DFT results

compound & symmetry & theory & result & measured \\
\hline
MoFeCdAl9 & P-6m2 & PBE & ρ 4.234 g/cc; average nearest-neighbour interatomic distance 2.613 Å; a-axis lattice constant 8.683 Å; c lattice constant 3.046 Å; average nearest-neighbor distance at the 9-coordinate Fe site 2.535 Å & - \\
DyBi2O4I & P4/mmm & PBE & ρ 8.408 g/cc; average nearest-neighbour interatomic distance 2.459 Å; a-axis lattice constant 3.951 Å; c lattice constant 9.757 Å; average nearest-neighbor distance at the 20-coordinate I site 3.863 Å & a = 3.906, c = 9.562 Å (diffraction) \\
wurtzite indium arsenide & P63mc & PBE & ρ 5.318 g/cc; average nearest-neighbour interatomic distance 2.677 Å; a-axis lattice constant 4.367 Å; c lattice constant 7.175 Å; average nearest-neighbor distance at the 4-coordinate As site 2.680 Å & a = 4.274 Å (wurtzite); InAs (F-43m): density = 5.66 g/cm³ (given as specific gravity) \\
ScGe2TaO6 & Fm-3m & PBE & ρ 5.934 g/cc; average nearest-neighbour interatomic distance 2.158 Å; a-axis lattice constant 8.056 Å; average nearest-neighbor distance at the 12-coordinate Ge site 2.849 Å & - \\